Computed values

Task: estimate the v2-sregTM result for MgSnTe in F-43m, #216.
Answer: calculated band gap 0.00 eV

Q: What does PBEsol+D3 give for Ga2SSe2 in Imm2, #44?
A: The calculated band gap is 1.20 eV.

Q: What does B1WC give for Sr2PtO4 in Cmmm, #65?
A: The calculated band gap is 2.43 eV.

Q: What does revPBE0 give for Cs3RbPd2Te4 in C2, #5 (2 GPa)?
A: The calculated band gap is 1.90 eV.

Task: estimate the DD-PBE0 result for zinc blende GaN ([111] axis strained by +3%, remaining dimensions unchanged).
Answer: calculated band gap 2.66 eV
Measurements on unstrained GaN (zincblende, F-43m) find a band gap of 3.3 eV (0 K, direct).

Q: What does r2SCAN+rVV10 give for CaFeOS in P21, #4?
A: The calculated band gap is 1.10 eV.
Measurements on CaFeOS (polar hexagonal layered, CaZnOS type, P63mc) find a band gap of 1.43 eV (powder, diffuse reflectance UV-visible spectroscopy).

Q: What does DFT (LDA) give for Ti4CuAl3 in P4/mmm, #123?
A: The calculated band gap is 0.00 eV.

Task: estimate the DFT-HSE06 result for Mg2Cd3S4Se in Imm2, #44 (ε_biax = -0.75% in the (001) plane).
Answer: calculated band gap 2.64 eV

Task: estimate the DFT-r2SCAN result for MgCN2 in R-3m, #166 ([11-20] axis strained by -2.4%, remaining dimensions unchanged).
Answer: calculated band gap 4.10 eV

Task: estimate the DFT (LDA) result for NaLi2YSb2 in P-3m1.
Answer: calculated band gap 0.00 eV

Q: What does HISS give for SrMgAg2Zn2 in P-3m1, #164?
A: The calculated band gap is 0.00 eV.

Task: estimate the DFT-PBEsol result for C54 TiGe2 in Fddd, #70 (ε_biax = -2% in the (100) plane).
Answer: calculated band gap 0.00 eV
In experiments on unstrained TiGe2 (Fddd), the band gap is 0 eV (metallic, no gap).

Task: estimate the r2SCAN+rVV10 result for KNaCdS2 in P2/c, #13.
Answer: calculated band gap 2.07 eV

Task: estimate the mTASK result for Mg3CdS4 in P-43m.
Answer: calculated band gap 4.93 eV

Q: What does DFT-HSE06 give for Sc2YGaN4 in R3m (on the lattice of Sc2InGaN4)?
A: The calculated band gap is 1.44 eV.

Q: What does LC-ωPBE give for In2AuAlSb2P2 in P1?
A: The calculated band gap is 5.13 eV.

Task: estimate the HSEsol result for Zn2AsI in I-42d, #122.
Answer: calculated band gap 2.12 eV

Task: estimate the DFT (LDA) result for SnGe3C2 in Cm, #8 (4 GPa).
Answer: calculated band gap 0.00 eV

Q: What does DFT-HSE06 give for ZrVAl2 in I4/mmm, #139 (with the lattice vectors of TiVAl2)?
A: The calculated band gap is 0.00 eV.

Task: estimate the HSE12 result for eta-Ti3N2 in R-3m.
Answer: calculated band gap 0.00 eV

Q: What does DFT-r2SCAN give for MoAs2 in C2/m, #12 (starting from the C2 structure)?
A: The calculated band gap is 0.00 eV.
In experiments on it, the band gap is 0 eV (a metal, no gap).

Task: estimate the HSEsol+SOC result for Sn2GePb5 in Cmm2.
Answer: calculated band gap 0.00 eV

Q: What does DFT-PBEsol give for GaAl3BAs5 in R3m (+1.5% biaxial strain in the (0001) plane, other dimensions held)?
A: The calculated band gap is 0.16 eV.

Q: What does HSE06+D3 give for B2Cl3I3 in P-6, #174?
A: The calculated band gap is 3.71 eV.

Q: What does HISS give for Zn2AgB in R3m, #160?
A: The calculated band gap is 0.00 eV.

Q: What does evGW0@r2SCAN give for CuPt-ordered GaAlAs2?
A: The calculated band gap is 2.00 eV.

Task: estimate the DFT-HSE06 result for NaGaSiO4 in I-4, #82.
Answer: calculated band gap 5.95 eV

Task: estimate the DFT-HSE06 result for La2O in Cmc21, #36.
Answer: calculated band gap 0.00 eV

Q: What does DD-r2SCANH give for wurtzite SiC (biaxially strained by +1.5% in the (11-20) plane, cell otherwise fixed)?
A: The calculated band gap is 3.39 eV.
As measured, unstrained SiC (2H, P63mc) has a band gap of 3.3 eV.

Task: estimate the PBE0 result for CsGaAsH in P3m1, #156.
Answer: calculated band gap 2.31 eV

Q: What does PBEsol+D3(BJ) give for titanite-type CaGe2O5 in C2/c, #15 (ε_biax = +1% in the (001) plane)?
A: The calculated band gap is 2.54 eV.

Task: estimate the DFT-HSE06 result for AlBN2 in P3m1 (at 2.5 GPa).
Answer: calculated band gap 5.58 eV